When ordered In0.5Al0.125Ga0.375P0.75As0.25 (Pm) is calculated with DFT (PBE), the volume is 24.3 Å³ per atom.
When Sr2ZrMnO6 (P4/mmm) is calculated with PET-OMat-S (machine-learned potential) (remark: not the ground state), the volume is 13.0 Å³ per atom.
When Be3CdO4 (Amm2) is calculated with vdW-DF, the volume is 10.1 Å³ per atom.
We ran PET-OMat-S (machine-learned potential) on Cu3Au-type Ni3Pt and found that its volume is 12.1 Å³ per atom.
When PdCo2 (P63/mmc) is calculated with MEAM (force field), the volume is 13.0 Å³ per atom.
We ran r2SCAN+D3(BJ)-ATM on Hf3SnS8 (P-3m1) and found that its volume is 22.8 Å³ per atom.
When ordered In0.5Al0.5P0.5As0.5 (R3m) is calculated with MACE-MPA-0 (machine-learned potential), the volume is 24.7 Å³ per atom.
We ran AM05 on Zr4SiN3 (P2/m) and found that its volume is 13.8 Å³ per atom.
When ordered CdSe0.2Te0.8 (R3m) is calculated with bond-order (force field), the volume is 32.7 Å³ per atom.
We ran PET-MAD-S 1.6+D3(BJ) (machine-learned potential) on AlGa3P2As2 (Cm) and found that its volume is 21.2 Å³ per atom.
When tantalum monophosphide (P63/mmc) is calculated with DFT (PBEsol), the volume is 15.4 Å³ per atom.
In experiments on CaWO4 (I41/a), the volume is 13.04 Å³/atom (298 K, diffraction). When tetragonal calcium wolframate is calculated with DFT (PBE), the volume is 13.6 Å³ per atom.
We ran DFT (PBEsol) on La3In4Cl (I4/mcm) and found that its volume is 27.1 Å³ per atom.
We ran r2SCAN meta-GGA on ordered ZnTe0.5Se0.5 (P-4m2) and found that its volume is 25.6 Å³ per atom.
We ran MACE-MPA-0 (machine-learned potential) on RbCuTiPN (Pmm2) and found that its volume is 20.8 Å³ per atom.
When ordered Al0.75Ga0.25N (P-43m) is calculated with r2SCAN meta-GGA, the volume is 10.7 Å³ per atom.